{"compound": "TlLa2O2", "space_group": "No. 139", "method": "DFT-HSE06", "calculated band gap [eV]": 0.33}
{"compound": "KScZrO4", "space_group": "No. 113", "method": "DFT-HSE06", "calculated band gap [eV]": 4.90}
{"compound": "Sn3O4F4", "space_group": "No. 60", "method": "DD-RSH-CAM with spin-orbit coupling", "calculated excess of the least direct gap over the band gap by DD-RSH-CAM [eV]": 0.00}
{"compound": "Ba8Hf3Nb4O24", "space_group": "Pm-3m", "method": "DFT-HSE06", "calculated band gap [eV]": 3.51}
{"compound": "ordered Mg0.8Zn0.2O", "space_group": "No. 15", "method": "r2SCAN+rVV10", "net magnetic moment [μB/atom]": 0.00}
{"compound": "Hf2Hg", "space_group": "I4/mmm", "method": "DFT-r2SCAN", "density [g/cm³]": 14.35, "energy above competing phases [meV/atom]": -37, "cohesive energy [eV/atom]": 4.56, "states at Fermi level [per eV per atom]": 0.70}
{"compound": "CuTe", "space_group": "R-3m", "method": "DFT-r2SCAN", "volume [Å³/atom]": 23.9, "measured": "CuTe (Pmmn): volume = 21.37 Å³/atom (diffraction)"}
{"compound": "Mg9Zn2GaSe12 (312)", "space_group": "No. 8", "method": "DFT-r2SCAN", "surface energy [J/m2]": 0.48}
{"compound": "InSbF6", "space_group": "R-3", "method": "r2SCAN+rVV10", "density [g/cm³]": 4.79, "energy above competing phases [meV/atom]": 101, "cohesive energy [eV/atom]": 3.92}
{"compound": "HfV4O6", "space_group": "Pnma", "method": "r2SCAN+U", "shear modulus [GPa]": 88, "Young's modulus [GPa]": 225}
{"compound": "CaZn(SO4)2", "space_group": "No. 12", "method": "an estimate of Ce³⁺'s light (r2SCAN+U ΔSCF and a learned potential's force constants)", "estimated Stokes shift of Ce³⁺ [eV]": 0.09, "estimated width of each of Ce³⁺'s two emission bands at 300 K [meV]": 125}
{"compound": "Ti4In2N", "space_group": "No. 141", "method": "DFT-r2SCAN", "calculated band gap [eV]": 0.00}